Simulation summary

DFT (r2SCAN) predicts that rhombohedral Ru3Pt3Ga (R-3m, #166) has a density of 15.88 g/cm³, an energy above competing phases of 34 meV/atom, a cohesive energy of 5.78 eV/atom and a states at Fermi level of 0.67 per eV per atom.

PBEsol+DMFT at 600 K with a fixed double counting, paramagnetic predicts that triclinic MnSn3 (P-1, #2) has a paramagnet's gap by DMFT of 0.0 eV, a largest instantaneous local moment along one axis by DMFT of 3.40 μB and a lasting local moment by DMFT of 3.18 μB.

DFT (r2SCAN) gives rhombohedral NbMn3Ni5 (R3, #146) a shear modulus of 67 GPa and a Young's modulus of 176 GPa.

DFT (r2SCAN) gives orthorhombic Mn2Pd3S6 (Pmma, #51) a net magnetic moment of 0.73 μB/atom.

r2SCAN+U predicts that rhombohedral copper(I) ferrite (R3c, #161) has a density of 4.04 g/cm³ and an energy above competing phases of 178 meV/atom. Experimentally, CuFeO2 (delafossite, R-3m) has a density of 5.41 g/cm³ (natural mineral).

DFT (r2SCAN) gives monoclinic Cu2Ti2O5 (Cm, #8) a formation energy of -2.29 eV/atom.

DFT (r2SCAN) gives WZ aluminium arsenide a volume of 22.9 Å³/atom. In the lab, AlAs (F-43m) shows a volume of 22.67 Å³/atom (diffraction).

r2SCAN+rVV10 gives hexagonal CdGaBiSe (P63mc, #186) a volume of 29.9 Å³/atom.